Calculated properties

At the r2SCAN+rVV10 level, 1T-TiSe$_2$ shows a volume of 22.1 Å3/atom. In experiments on it, the volume is 21.80 Å³/atom (diffraction).

According to vdW-DF-C09, rock-salt InN in #225 (remark: without LO-TO splitting) has a maximum zone-center phonon frequency (no LO-TO splitting) of 281 cm^-1. As measured, InN (F-43m) has a highest zone-centre phonon of 457 cm⁻¹ (film, Raman scattering).

According to r2SCAN, MoWS$_2$Se$_2$ in #187 has a computed minimum direct band gap of 1.269 eV. In the lab, MoWS2Se2 (alloy, P63/mmc) shows an optical gap of 1.74 eV (nanostructure, UV-Vis absorbance).

At the PET-OMAD-S (machine-learned potential) level, Ge$_3$Sn in #156 shows a ΔH$_f$ of 0.05 eV/atom.